At the GGA-PBE level, CsH2PO4 (space group P21/m) (+0.75% biaxial strain in the (001) plane) shows an electron effective mass m* of 0.48 m0.
At the GGA-PBEsol level, In4AlSb5 (space group Imm2) shows a bulk modulus B_0 of 43 GPa.
At the PET-OMAD-S (machine-learned potential) level, HfSnSe4 (space group Cmmm) shows a volume per atom of 26.2 Å3/atom.
At the vdW-DF-C09 level, AuNiBi2 (space group P-3m1) shows a bulk modulus B_0 of 94 GPa.
At the GGA-PBEsol level, ScGa3O6 (space group Cm) (+3% biaxial strain in the (001) plane) shows a longest O bond length in the first coordination shell of 2.188 angstrom and a strain along the (001) plane normal of -1.741 %.
According to GGA-PBEsol, MnPtNi (space group P3m1) (remark: not the ground state) has a net magnetic moment μ of 1.45 μ_B/atom.
At the r2SCAN meta-GGA level, W3TiSi5 (space group Cm) shows a volume per atom of 14.0 Å3/atom.
At the PBE+D3 level, ordered Al0.75In0.25P (space group P-43m) (+1% biaxial strain in the (001) plane) shows a volume per atom of 22.0 Å3/atom.
At the DFT-LDA level, BaCaZr2O6 (space group Amm2) (remark: doubtful: it includes the strain energy of another functional's geometry) shows an E_form of -3.61 eV/atom.
According to DFT-LDA, Al2NP (space group P3m1) (+2% biaxial strain in the (0001) plane, other dimensions held) has an elastic strain energy of 9.652 meV atom⁻¹ and a mean in-plane stress (negative in compression) of 5.058 GPa.
According to PET-MAD-S 1.6 (machine-learned potential), NbP (space group I4_1md) has a C44 of 98.21 GPa, a Voigt-Reuss-Hill Poisson ratio ν_VRH of 0.254, a polycrystalline longitudinal elastic wave velocity v_l of 6.849 km/s, a speed of sound (shear waves, polycrystal) of 3.931 km/s and a Debye temperature from elastic constants of 516.0 K. In the lab, it shows a C44 of 109 GPa (tetragonal non-centrosymmetric, single crystal, 77 K, ultrasound pulse-echo).
According to GGA-PBEsol, InGaO3 II has a bulk modulus B_0 of 186 GPa.
According to PET-OMAD-S+D3(BJ) (machine-learned potential), B5P2As2Sb (space group I-4m2) has an arithmetic mean of the Voigt and Reuss shear moduli of 106.5 GPa, a polycrystalline Young's modulus (Hill) of 255.6 GPa, a C11 of 299.2 GPa, a C12 of 45.06 GPa, a C13 of 83.63 GPa and a C33 of 256.0 GPa.
At the PET-OMat-S (machine-learned potential) level, MoLi7 (space group Fm-3m) shows a volume per atom of 18.0 Å3/atom.
At the r2SCAN meta-GGA level, PtPd4CoSi3 (space group Pm) shows a DOS near E_F (about ±0.2 eV) of 0.178 states/eV per atom, a spin polarization P close to the Fermi level of -22.27 % and a max. atomic spin moment m_s of 1.544 μ_B.
According to GGA-PBE, RuIr3Si8 (space group C2/m) (on the lattice of RuCo3Si8) has an average distance from each atom to its closest neighbor of 2.341 angstrom and a ⟨d⟩ from the Ir site to its 8 NNs of 2.363 angstrom.